First-principles data

formula  space group  system  experiment  functional  remark  result
BaRh2GeP  I4mm, tetragonal  -  -  HSE06 hybrid DFT  -  enthalpy of formation -1.06 eV per atom
disodium acetylide  Immm, orthorhombic  -  -  WC  -  computed lowest direct bandgap 3.419 eV
Sn2Zn2S3Se  P3m1, trigonal  -  -  DFT-LDA  without LO-TO splitting  top zone-centre optical mode 340 1/cm
2H-tungsten telluride  P63/mmc, hexagonal  -  -  vdW-DF-cx  -  lowest zone-centre optic mode frequency (negative when imaginary) 27.02 1/cm
intermetallic Sc3Pt2Sn3  P-62m, hexagonal  -  -  PET-OMat-S (machine-learned potential)  -  elastic stiffness c44 52.46 GPa; Hill-averaged Poisson ratio 0.296; polycrystalline longitudinal sound velocity 4.062 km s⁻¹; polycrystalline shear wave velocity 2.186 km s⁻¹; Debye temperature derived from elastic moduli 264.0 K
ordered Ge3.5Si2.5C  R3m, rhombohedral  -  -  r2SCAN meta-GGA  -  computed band gap 0.00 eV
lutetium scandium vanadium oxide LuScV2O8  I-4m2, tetragonal  -  -  HISS  -  K0 162 GPa
cesium iridium sulfide CsIrS2  R3m, rhombohedral  -  -  r2SCAN meta-GGA  -  enthalpy of formation -0.82 eV per atom
intermetallic SrNiAgZn2  Cmcm, orthorhombic  -  -  DFT (PBEsol)  -  enthalpy of formation -0.15 eV per atom
Ag2CdZn3AlGaS8  P1, triclinic  -  -  r2SCAN meta-GGA  -  lowest zone-centre optic mode frequency (negative when imaginary) 42.41 1/cm; average electronic part of the relative permittivity 5.531; isotropically averaged refractive index n(λ → ∞) 2.352
intermetallic ScNbSn  P4/nmm, tetragonal  -  -  MACE-MPA-0 (machine-learned potential)  -  atomic volume 21.7 Å^3/atom
A15 Nb3Rh  -  -  -  PBEsol+DMFT  -  largest persistent d-electron local moment in the paramagnet 0.109 Bohr magnetons; instantaneous d-shell moment (maximum over sites) 1.732 Bohr magnetons; QP mass enhancement 1.125
intermetallic La3RuZn2  P4/mmm, tetragonal  (001) plane strained biaxially by -1.6%  -  DFT (PBEsol)  -  D(E) averaged from about 0.2 eV below to about 0.2 eV above EF 1.013 states/eV per atom; energy difference ΔE with respect to the unstrained lattice 1.744 meV atom⁻¹; average in-plane normal stress (+ tensile, − compressive) -0.829 GPa
ZrSe2I2  C2/m, monoclinic  (001) plane strained biaxially by +2%  -  r2SCAN+D3(BJ)  -  energy difference ΔE with respect to the unstrained lattice 5.453 meV atom⁻¹; average in-plane normal stress (+ tensile, − compressive) 1.300 GPa
Sn2Si3C4Ge  I-4m2  -  -  r2SCAN meta-GGA  -  atomic volume 14.4 Å^3/atom
ordered Ta0.75Nb1.25Mo  I4/mmm, tetragonal  -  -  optB88-vdW  -  enthalpy of formation -0.10 eV per atom
NbSnS2Se2  P-3m1, trigonal  (0001) plane strained biaxially by +2.4%  -  r2SCAN+D3(BJ)  -  out-of-plane strain normal to (0001) -1.705 %
InAl2P2Sb  Imm2  -  -  r2SCAN meta-GGA  -  atomic volume 24.7 Å^3/atom
intermetallic IrCo2Ga3  P4/mmm, tetragonal  -  -  DFT (PBEsol)  -  net magnetization 0.08 μB per atom
vanadium titanium tungsten silicide VTiWSi6  P2, monoclinic  -  -  DFT (PBEsol)  -  atomic volume 13.2 Å^3/atom
copper scandium sulfide CuScS2  I-42d, tetragonal  shear strain of +2.25% between the [001] and [110] directions  unstrained CuScS2 (P3m1): smallest direct gap 2.3 eV (optical absorption)  HSE06 hybrid DFT  -  computed lowest direct bandgap 2.447 eV
magnesium copper selenide MgCu2Se2  R-3m, rhombohedral  -  -  DFT (PBEsol)  doubtful: the gap is so narrow that the bands may be inverted  harmonic average of the effective mass of holes over crystal directions 0.083 m₀
In3NPAs  P3m1, trigonal  at 4 gigapascals  -  HSEsol  -  computed band gap 0.00 eV
BeHg3Te3S  R3m, rhombohedral  -  -  optB88-vdW  -  excess enthalpy over a mechanical mixture of P-43m BeHg3Te4 and P-43m BeHg3S4 13.23 meV atom⁻¹
SnGe7  P-4m2  -  -  HSE06 hybrid DFT  -  enthalpy of formation 0.03 eV per atom
Ta2NbWMo2  Cmmm  -  -  r2SCAN meta-GGA  -  D(E) averaged from about 0.2 eV below to about 0.2 eV above EF 0.663 states/eV per atom; direction-averaged Drude plasma frequency 7.661 eV; mean ρ0 × λ over crystal directions 7.302 10⁻¹⁶ Ω m²
calcium iridium hydride Ca2IrH5  I4mm, tetragonal  -  -  SOGGA  -  lowest zone-centre optic mode frequency (negative when imaginary) 154.9 1/cm
HfCd  P4/nmm  -  -  DFT (PBEsol)  -  mass per unit volume 11.72 g/cm³; mean NN distance 3.041 Å; a 3.052 Å; lattice parameter c 8.845 Å; average of the 14 shortest interatomic distances from the Cd site 3.253 Å
zirconium nitride Zr3N2  R-3m, rhombohedral  uniaxially strained by -1.2% along [1-100]  -  r2SCAN meta-GGA  -  lowest zone-centre optic mode frequency (negative when imaginary) 102.7 1/cm
BaNa2HfSe3S  Cm, monoclinic  -  -  MACE-MPA-0 (machine-learned potential)  -  enthalpy of formation -1.46 eV per atom
Au2Bi2O2SSe  P4mm, tetragonal  -  -  HISS+SOC  -  computed lowest direct bandgap 1.339 eV
Ge4S5O3  P1  -  -  r2SCAN+rVV10  -  excess enthalpy over a mechanical mixture of P41212 GeO2 and P41212 GeS2 59.55 meV atom⁻¹